{"compound": "Mg2HfBiO6", "space_group": "R3", "system": "(0001)-plane biaxial strain: -1.2%", "method": "TASK", "computed band gap [eV]": 0.00}
{"compound": "HfMoZr4N6", "space_group": "Pm", "system": "uniaxially strained by +2.4% along [001], zero transverse strain", "method": "DFT-PBEsol", "computed band gap [eV]": 0.00}
{"compound": "HfTiSnS6", "space_group": "R-3", "method": "rev-vdW-DF2", "computed band gap [eV]": 0.18}
{"compound": "BaLa2FeS5", "space_group": "I4/mcm", "system": "antiferromagnetic order between adjacent (101) planes", "method": "revM06", "computed band gap [eV]": 4.02}
{"compound": "Ag3PSe4", "space_group": "Pmn2_1", "method": "hybrid DFT (HSE06)", "remark": "doubtful: this method may have relaxed the cell to another structure than the given one", "computed band gap [eV]": 1.36}
{"compound": "TiTaFePt", "space_group": "F-43m", "system": "in the TiTaFeCo lattice", "method": "DFT (LDA)", "computed band gap [eV]": 0.00}
{"compound": "face-centered cubic Rh", "method": "hybrid DFT (HSE06)", "computed band gap [eV]": 0.00, "measured": "band gap 0 eV (a metal, no gap)"}
{"compound": "TiAsS4", "space_group": "P2/m", "method": "DFT (LDA)", "computed band gap [eV]": 0.00}
{"compound": "Ta5W4", "space_group": "P-3m1", "system": "in the Cr5W4 lattice", "method": "MS-PBEl", "computed band gap [eV]": 0.00}
{"compound": "Mn2Ir", "space_group": "C2/m", "system": "P = 9 GPa", "method": "BEEF-vdW", "computed band gap [eV]": 0.00}
{"compound": "BaIn6Si2", "space_group": "P4/mmm", "method": "HSE03+SOC", "computed band gap [eV]": 0.00}
{"compound": "Zr2S2TeSe", "space_group": "Pmc2_1", "method": "rev-vdW-DF2", "computed band gap [eV]": 0.00}
{"compound": "CrMoO6", "space_group": "P4/mmm", "system": "at 2.5 GPa", "method": "DFT (r2SCAN)", "computed band gap [eV]": 0.00}
{"compound": "Mg3Y2O6", "space_group": "R3m", "method": "hybrid DFT (HSE06)", "computed band gap [eV]": 3.84}
{"compound": "CS2", "space_group": "Pa-3", "system": "+1.6% biaxial strain in the (001) plane, other dimensions held", "method": "HSE06+D3", "computed band gap [eV]": 4.45}
{"compound": "Mg3Al2SiO8", "space_group": "Cm", "system": "(010)-plane biaxial strain: +1%", "method": "hybrid DFT (HSE06)", "computed band gap [eV]": 5.27}
{"compound": "In2Te", "space_group": "P6_3/mmc", "method": "hybrid DFT (HSE06)", "computed band gap [eV]": 0.00}
{"compound": "RbF", "space_group": "Fm-3m", "system": "in the CsF lattice", "method": "DFT-PBEsol", "computed band gap [eV]": 5.01, "measured": "unstrained RbF (Fm-3m): band gap 10.4 eV"}
{"compound": "PbGe3O8", "space_group": "Immm", "method": "DFT (r2SCAN)", "computed band gap [eV]": 1.11}
{"compound": "CdHg3Mg4S2Se6", "space_group": "Cm", "system": "+1% uniaxial strain parallel to [010]", "method": "GW (G₀W₀@r²SCAN)", "computed band gap [eV]": 1.07}
{"compound": "ZrW2TiC4", "space_group": "C2/m", "method": "BLYP", "computed band gap [eV]": 0.00}
{"compound": "HfCl4", "space_group": "P2/c", "system": "(001)-plane biaxial strain: +2%", "method": "SCAN", "computed band gap [eV]": 4.35}
{"compound": "ordered Mo0.5W0.5O3", "space_group": "P4mm", "system": "-2.4% uniaxial strain parallel to [110]", "method": "rev-vdW-DF2", "computed band gap [eV]": 0.21}
{"compound": "YRhH6", "space_group": "R-3m", "system": "uniaxially strained by -3% along [0001], zero transverse strain", "method": "PBE0", "computed band gap [eV]": 2.63}
{"compound": "Nb2Sn3Pb", "space_group": "Fdd2", "method": "DFT-PBEsol", "computed band gap [eV]": 0.00}
{"compound": "Y3Co7Pt2", "space_group": "R-3m", "method": "BEEF-vdW", "computed band gap [eV]": 0.00}
{"compound": "Y4FeRuCo2", "space_group": "Pm", "system": "(010)-plane biaxial strain: +1.5%", "method": "PBEsol+DMFT", "computed band gap [eV]": 0.00}
{"compound": "Ti5WZn2", "space_group": "I4/mmm", "method": "HISS", "computed band gap [eV]": 0.00}
{"compound": "K2SnHfSe4", "space_group": "P-1", "method": "DFT-PBEsol", "computed band gap [eV]": 0.00}
{"compound": "SiH3F", "space_group": "P2_1/c", "system": "shear strain of +2.25% between the [001] and [010] directions", "method": "DFT (LDA)", "computed band gap [eV]": 5.63}
{"compound": "Co7AgNi2", "space_group": "P3m1", "method": "DFT-PBEsol", "computed band gap [eV]": 0.00}
{"compound": "PtCu5Al4", "space_group": "P3m1", "method": "BLYP", "computed band gap [eV]": 0.00}